Simulation summary

| Compound | Symmetry | Case | measured | Method | Remark | Result |
|---|---|---|---|---|---|---|
| GaB₂P₃ | Imm2 | - | - | MS2 | - | theoretical energy band gap 0.85 eV |
| calcium cadmium tin oxide CaCdSn₂O₆ | Imm2 | - | - | r2SCAN+D3(BJ) | - | atomic volume 12.3 Å^3/atom |
| KLi2As | Pmmn | - | - | r2SCAN meta-GGA | - | atomic volume 23.3 Å^3/atom |
| strontium metavanadate (SrV₂O₆) | C2/m | ε_biax = +1.6% in the (010) plane | - | HSE06 hybrid DFT | - | theoretical energy band gap 4.16 eV |
| NbVRh₄Sn₂ intermetallic | Cmmm | - | - | DFT (PBEsol) | not the ground state | atomic volume 15.4 Å^3/atom |
| Ni₅SbTe₂ | I4/mmm | at a pressure of 4 GPa | - | rVV10 | without LO-TO splitting | highest Γ-point phonon frequency 255 cm-1 |
| B2 MgAu | Pm3̄m | ε_biax = +1.5% in the (001) plane | unstrained MgAu (Pm-3m): volume = 17.48 Å³/atom (diffraction) | EAM (force field) | - | atomic volume 19.0 Å^3/atom |
| GaAlP2 | P3m1 | - | - | DFT (PBEsol) | - | atomic volume 20.3 Å^3/atom |